With PBE, we obtain for trigonal ordered Hg₀.₅Zn₀.₅S in P3m1 (+0.8% uniaxial deformation along [0001]) a theoretical minimum vertical band gap of 0.339 eV. Measurements on unstrained HgSe (F-43m) find a band gap of 0.0 eV (zero-gap material). Calculations on cinnabar-type HgSe in P3₂21 (+1.5% equibiaxial strain in (0001)) with HSEsol yield a theoretical minimum vertical band gap of 1.321 eV. Calculations on InAlPCl in R3m with HSE06 yield a theoretical minimum vertical band gap of 1.763 eV. Calculations on monoclinic Ge₆Si₅Sn in Pm (-1.6% uniaxial deformation along [100]) with HSE06@PBE yield a theoretical minimum vertical band gap of 0.767 eV. Calculations on hexagonal Ge₃Hf₃N₈ in P6̄ (+2% equibiaxial strain in (0001)) with HSE06 yield a theoretical minimum vertical band gap of 2.826 eV. Calculations on orthorhombic GeSc₂Se₂Te₂ in Imm2 (-3% uniaxial deformation along [001]) with LAK yield a theoretical minimum vertical band gap of 0.838 eV. With optB88-vdW, we obtain for trigonal ordered ScTeCl₀.₅I₀.₅ in P3m1 a theoretical minimum vertical band gap of 1.415 eV. Calculations on orthorhombic GeHfO₄ in Cmmm with LDA yield a theoretical minimum vertical band gap of 1.540 eV. Calculations on orthorhombic As₂GeKNa in Ima2 (biaxially strained by -1.5% in the (001) plane, cell otherwise fixed) with HSE06@PBE yield a theoretical minimum vertical band gap of 1.351 eV. Calculations on rhombohedral AsB₂Sb in R3m (+2% uniaxial deformation along [0001]) with optB88-vdW yield a theoretical minimum vertical band gap of 1.292 eV. With GW (G₀W₀@PBE), we obtain for sinoite (N₂OSi₂) (-1% equibiaxial strain in (001)) a theoretical minimum vertical band gap of 7.268 eV. With HSE06@PBE, we obtain for PAsO4 in Pnma (-2.4% biaxial strain in the (001) plane, other dimensions held) a theoretical minimum vertical band gap of 6.261 eV. With PBE, we obtain for monoclinic ordered Al₀.₂₅Ga₀.₇₅P₀.₇₅As₀.₂₅ in Cm a theoretical minimum vertical band gap of 1.306 eV. With PBEsol, we obtain for orthorhombic GeO₆Si₂ in C222 (+3.6% equibiaxial strain in (100)) a theoretical minimum vertical band gap of 4.152 eV. Calculations on YLuSe2F2 in R-3m (+0.8% biaxial strain in the (0001) plane) with HSE06@PBE yield a theoretical minimum vertical band gap of 3.903 eV. Experimentally, unstrained C (diamond) has a smallest direct gap of 7.3 eV (E0' transition). With PBE0@PBE, we obtain for BC8 C (+1.2% equibiaxial strain in (110)) a theoretical minimum vertical band gap of 4.333 eV. Calculations on Al4P2AsSb in Pmm2 (+1.5% uniaxial strain along [001]) with PBE0@PBE yield a theoretical minimum vertical band gap of 1.972 eV. Calculations on monoclinic GaN₄Y₃ in Pm with r2SCAN yield a theoretical minimum vertical band gap of 1.489 eV. Calculations on orthorhombic ordered Na₀.₅Li₀.₅FeF₃ in Amm2 (NSP calculation) with PBEsol0 yield a theoretical minimum vertical band gap of 5.447 eV. Calculations on trigonal ordered Hg₀.₅Zn₀.₅Te in P3m1 (using the CdZnTe₂ cell parameters) with PBE0 yield a theoretical minimum vertical band gap of 1.296 eV. Experiment gives Ba0.5Sr0.5TiO3 (alloy, Pm-3m) a smallest direct gap of 3.96 eV (film, optical transmittance). Calculations on orthorhombic ordered Ba₀.₅Sr₀.₅TiO₃ in Pmm2 (under an applied pressure of 6 GPa) with LDA yield a theoretical minimum vertical band gap of 2.043 eV. As measured, unstrained Bi0.5Na0.5TiO3 (rhombohedral perovskite, R3c) has a band gap of 3.3 eV. Calculations on NaBiTi2O6 in R3 (+0.8% uniaxial strain along [0001]) with r2SCAN yield a theoretical minimum vertical band gap of 3.200 eV. Calculations on a 2D sheet of InSbTe₃ (strained +1.5% along both in-plane axes) with r2SCAN yield a theoretical minimum vertical band gap of 1.148 eV. Calculations on a 2D sheet of CdF₂ (strained +1% along both in-plane axes) with HSE06 yield a theoretical minimum vertical band gap of 5.884 eV.